Computed values

1. scheelite hafnium germanate, (001)-oriented surface, 10.4 Å thin film: HSE06@PBE ionization energy 8.88 eV
2. hexagonal Na3Bi in P63/mmc, (0001) surface, 4.8 Å film: WC ionization energy 2.75 eV
3. Ga₂AlLi₃S₆ in C2, ultrathin sheet, layer count 1: LDA ionization energy 7.02 eV
4. GaAl₂Li₃O₆ in P31m, (101̄0)-oriented surface, 4.6 Å thin film: PW91 ionization energy 6.08 eV
5. Si₂N₂O (disilicon dinitride oxide), (110)-oriented slab, ~9 Å thick, outermost N replaced by P: PBE ionization energy 5.80 eV
6. beta-gallium(II) sulfide in P6₃/mmc, ultrathin sheet, 2L: PBEsol+D3 ionization energy 5.90 eV; vs experimental value: GaS (P63/mmc): ionisation energy = 6.5 eV (ultraviolet photoemission in ultrahigh vacuum)
7. Zn2SnO4 in Pbam, (010) surface, 4.9 Å film: PBE ionization energy 6.13 eV; vs experimental value: Zn2SnO4 (Fd-3m): ionisation energy = 7.94 eV
8. BSb (boron antimonide), Ge_B in a sheet, substituted fraction x = 1/16: PBE ionization energy 4.65 eV
9. ordered Hg₀.₅Zn₀.₅Se₀.₅Te₀.₅ in R3m, (112̄0)-oriented surface, 6.5 Å thin film: PBEsol ionization energy 5.28 eV
10. α-stannous oxide in P4/nmm, ultrathin sheet, layer count 1: LDA ionization energy 5.46 eV; vs experimental value: SnO (P4/nmm): ionisation energy = 4.65 eV (film, p-type, measured in air, photoelectron spectroscopy in air)
11. PdSeS in Pca21, (010) surface, 11.7 Å film: PBEsol ionization energy 4.46 eV
12. ordered Cd₀.₂Hg₀.₈Te in I4̄m2, (100)-oriented surface, 9.4 Å thin film: PBEsol+D3 ionization energy 5.09 eV
13. ordered Si₀.₅Ge₀.₅ in Ama2, (100)-oriented surface, H-passivated thin film, t = 5.9 Å: PBEsol ionization energy 4.69 eV
14. SnMgO₂ in P2₁/m, (010)-oriented surface, 5.3 Å thin film: HSE06@PBE ionization energy 5.18 eV
15. ordered Ga₀.₅Al₀.₅P in P4̄m2, (100)-oriented surface, 13.6 Å thin film: PBEsol+D3 ionization energy 5.53 eV
16. ferroelectric LN in R3c, (112̄0)-oriented surface, 5.2 Å thin film: PBE ionization energy 6.32 eV
17. ordered Mg₀.₅Zn₀.₅O in I4₁/amd, (001)-oriented surface, 10.6 Å thin film: LDA ionization energy 4.87 eV
18. SnGeSi in P3m1, (112̄0)-oriented surface, H-passivated thin film, t = 6.2 Å: optB86b-vdW ionization energy 4.77 eV
19. SnSi2Ge3 in P3m1, (11-20) surface, 8.2 Å film, hydrogen-capped: r²SCAN ionization energy 4.73 eV
20. 4H-SiC in P63mc, (10-10) surface, 5.3 Å film, hydrogen-capped: MS2 ionization energy 5.40 eV
21. ZrGeO4 in I41/a, (001) surface, 10.5 Å film: LAK ionization energy 7.89 eV
22. SnLi₂N₂ in P3̄m1, (112̄0)-oriented surface, 8.1 Å thin film: revPBE+D3(BJ) ionization energy 4.12 eV
23. SnPbSTe in R3m, (112̄0)-oriented surface, 4.4 Å thin film: PBE0@PBE ionization energy 5.43 eV
24. Pb3SnO4 in Pmm2, sheet, 2 layers: HSE06@PBE (remark: doubtful) ionization energy 5.33 eV